{"compound": "K2HSBr", "space_group": "P21/m", "method": "HSE", "mean atomic volume [Å³/atom]": 29.1}
{"compound": "FeGe₂ (iron digermanide)", "space_group": "P4₂/mnm", "method": "r²SCAN", "mean atomic volume [Å³/atom]": 16.4}
{"compound": "strontium gold tin sulfide SrAu₂SnS₄", "space_group": "I222", "method": "PET-MAD-S 1.6 (machine-learned potential)", "mean atomic volume [Å³/atom]": 25.6}
{"compound": "Hf-Zr-Re compound HfZrRe₄", "space_group": "P6₃mc", "method": "PET-MAD-S 1.6 (machine-learned potential)", "mean atomic volume [Å³/atom]": 17.2}
{"compound": "CaPtSiGe₂", "space_group": "I4mm", "method": "GGA-PBEsol", "mean atomic volume [Å³/atom]": 18.8}
{"compound": "CeIr2Ge2", "space_group": "P4/nmm", "method": "GGA-PBEsol", "mean atomic volume [Å³/atom]": 17.8, "measured": "volume = 18.14 Å³/atom (diffraction)"}
{"compound": "La-Au-Zn-In compound LaAuZn₂In", "space_group": "I4̄m2", "method": "r²SCAN", "mean atomic volume [Å³/atom]": 21.4}
{"compound": "SnSTe", "space_group": "Pmc21", "method": "DFT-LDA", "mean atomic volume [Å³/atom]": 25.6}
{"compound": "cobalt nickel indium antimonide CoNi₂InSb", "space_group": "P6̄m2", "method": "r2SCAN+rVV10", "mean atomic volume [Å³/atom]": 15.1}
{"compound": "Pt-Ag compound Pt₃Ag₂", "space_group": "R3̄m", "method": "GGA-PBEsol", "mean atomic volume [Å³/atom]": 15.5}
{"compound": "VOF₃ (vanadium trifluoride oxide)", "space_group": "P2₁/c", "method": "r2SCAN+D3(BJ)", "mean atomic volume [Å³/atom]": 13.0, "measured": "volume = 13.02 Å³/atom (183 K, diffraction)"}
{"compound": "Co-Pt-Cu compound CoPtCu₄", "space_group": "P3̄m1", "method": "EAM (force field)", "mean atomic volume [Å³/atom]": 12.1}
{"compound": "Tb₂B₂C₃", "space_group": "Cmmm", "method": "GGA-PBEsol", "mean atomic volume [Å³/atom]": 11.3}
{"compound": "Pb4CdSeSTe3", "space_group": "Cm", "method": "GGA-PBEsol", "mean atomic volume [Å³/atom]": 29.4}
{"compound": "MgMnBi₂S₄Br₂", "space_group": "C2/m", "method": "PET-OMat-S (machine-learned potential)", "remark": "not the ground state", "mean atomic volume [Å³/atom]": 24.3}
{"compound": "Ca-Hf-Ir compound CaHfIr", "space_group": "P4/nmm", "method": "GGA-PBEsol", "mean atomic volume [Å³/atom]": 23.8}
{"compound": "Fe8Zn", "space_group": "I4/mmm", "method": "PET-OMat-S (machine-learned potential)", "mean atomic volume [Å³/atom]": 11.7}
{"compound": "Fe-Ni-Al compound Fe₄NiAl₅", "space_group": "P4/mmm", "method": "GGA-PBEsol", "mean atomic volume [Å³/atom]": 11.5}
{"compound": "FeB", "space_group": "P-6m2", "method": "r²SCAN", "mean atomic volume [Å³/atom]": 8.0, "measured": "FeB (Pnma): volume = 8.23 Å³/atom (300 K, diffraction)"}
{"compound": "rock-salt ThN", "space_group": "Fm-3m", "method": "GGA-PBEsol", "mean atomic volume [Å³/atom]": 16.8, "measured": "volume = 17.07 Å³/atom (diffraction)"}
{"compound": "Co-Ag-Cu compound Co₃AgCu₂", "space_group": "Pm", "method": "r²SCAN", "mean atomic volume [Å³/atom]": 12.2}
{"compound": "tungsten aluminum germanide W₂Al₃Ge", "space_group": "Amm2", "method": "r2SCAN+SOC", "mean atomic volume [Å³/atom]": 15.1}
{"compound": "indium aluminum antimonide In₃Al₂Sb₅", "space_group": "R3m", "method": "HSE", "mean atomic volume [Å³/atom]": 32.7}
{"compound": "Ru-Co-Cu compound RuCo₅Cu₂", "space_group": "Immm", "method": "SevenNet-l3i5 (machine-learned potential)", "mean atomic volume [Å³/atom]": 11.4}